Q: What does r²SCAN give for alpha-strontium germanate?
A: The volume is 16.0 Å^3/atom.
In experiments on SrGeO3 (C2/c), the volume is 15.91 Å³/atom (293 K, diffraction).

Q: What does r2SCAN+rVV10 give for a neutral vacant Tl site (VTl) in TlAgTe (space group #62)?
A: The change in net spin moment caused by a single vacancy is 0.00 Bohr magnetons.

Q: What does r²SCAN give for Ag8Mg15Al8GeTe32 (space group #82)?
A: The formation enthalpy is -0.70 eV atom⁻¹.

Q: What does r²SCAN give for ThCo2Sn2 (space group P4/nmm)?
A: The volume is 19.9 Å^3/atom.

Task: estimate the r2SCAN+rVV10 result for CsCl-type TiIr.
Answer: volume 14.8 Å^3/atom
In the lab, TiIr (P4/mmm) shows a volume of 14.74 Å³/atom (diffraction).

Q: What does PBEsol give for ordered Hf0.5Zr2.5C2 (space group #12) (compare: mixture)?
A: The V0 (PBEsol) is 15.10 Å^3/atom and the E_form at the PBEsol level is -0.778 eV atom⁻¹.

Q: What does r²SCAN give for a Sc4SiN3(10-10) slab (space group #194)?
A: The work function is 2.76 eV.

Q: What does r²SCAN give for the (10-17) surface of Zr2MnFe3 (space group R-3m)?
A: The work function is 3.62 eV.

Task: estimate the r²SCAN result for Ru5Pt (space group #65).
Answer: mean formation energy of a set of vacancies 1.85 eV

Q: What does r²SCAN give for a Hg4In5Se(1 0 -2) slab (space group #166)?
A: The non-dissociative NH3 adsorption energy with the r2SCAN functional is -0.51 eV.

Task: estimate the r2SCAN+rVV10 result for CrTe5 (space group #10).
Answer: bulk modulus B 41 GPa

Q: What does HSE06 give for BaZrTeO6 (space group #149)?
A: The computed band gap Eg is 4.38 eV.